Computed values

When Mo2Se3Te [P3m1, trigonal] (biaxial ε∥ = -1.5%, (0001) plane) is calculated with PBE+D3(BJ), the energy relative to the unstrained structure is 6.382 meV/atom and the average of the two in-plane principal stresses (tension taken as positive) is -3.244 GPa.
When SnPb2CGe2 [I-4m2, tetragonal] is calculated with PBE, the mean density of states in a window of roughly ±0.2 eV centred on EF is 0.234 states/eV per atom.
When marcasite FeS2 [Pnnm, orthorhombic] (biaxial ε∥ = -2%, (001) plane) is calculated with PBEsol (remark: doubtful), the harmonic average of the effective mass of holes over crystal directions is 1.345 m_e.
We ran MACE-MPA-0 (machine-learned potential) on Ta3Nb3Si2 [R32, rhombohedral] and found that its K0 is 225 GPa.
When LaGd3S6 [P3m1, trigonal] is calculated with PBE, the harmonic average of the effective mass of holes over crystal directions is 0.417 m_e and the largest on-site spin moment is 6.881 Bohr magnetons.
When Ca2WN2 [C2/m, monoclinic] (biaxial ε∥ = +3%, (100) plane) is calculated with SevenNet-0 (machine-learned potential), the energy relative to the unstrained structure is 10.58 meV/atom and the average of the two in-plane principal stresses (tension taken as positive) is 3.117 GPa.
We ran HSE06 on ScGaN2 [P4/mmm] and found that its calculated direct band gap is 1.375 eV.
We ran PBEsol on TaW2 [I4/mmm, tetragonal] and found that its ΔEf is -0.11 eV per atom.
When InGa5NSb5 [Pmm2] is calculated with LAK, the mean density of states in a window of roughly ±0.4 eV centred on EF is 0.111 states/eV per atom.
When LuAlO3 [Imma, orthorhombic] (sheared by +4.5% between the [100] and [010] axes) is calculated with PBE0@PBE, the calculated energy band gap is 7.24 eV.
We ran PET-MAD-S 1.6 (machine-learned potential) on CsPbBr2I [P4/mmm, tetragonal] (-0.8% strain applied along the [110] axis) and found that its energy relative to the unstrained structure is 0.184 meV/atom and its uniaxial stress (tension positive) is -0.160 GPa.
We ran PET-OMAD-S (machine-learned potential) on NiAuSn8 [C222] (+4.5% uniaxial strain along [001]) and found that its energy relative to the unstrained structure is 10.57 meV/atom and its uniaxial stress (tension positive) is 3.144 GPa.
When δ-MoN [P6_3mc, hexagonal] (initialized in the P63mc phase) is calculated with PET-OMAD-S (machine-learned potential), the volume is 9.8 Å³/atom. Measurements on MoN (P63mc) find a volume of 10.01 Å³/atom (diffraction).
When AuBiIn [F-43m] is calculated with PBE, the calculated energy band gap is 0.00 eV.
When a two-dimensional (2D) nanosheet of InS is calculated with LAK, the IP is 6.61 eV.
When GaAlAsSb [R3m, rhombohedral] is calculated with PBEsol, the lattice parameter a is 4.173 Å, the c is 20.50 Å, the density ρ is 4.728 g/cm3, the average nearest-neighbor distance is 2.514 Å, the shortest As nearest-neighbour distance is 2.472 Å and the longest As bond length in the first coordination shell is 2.519 Å.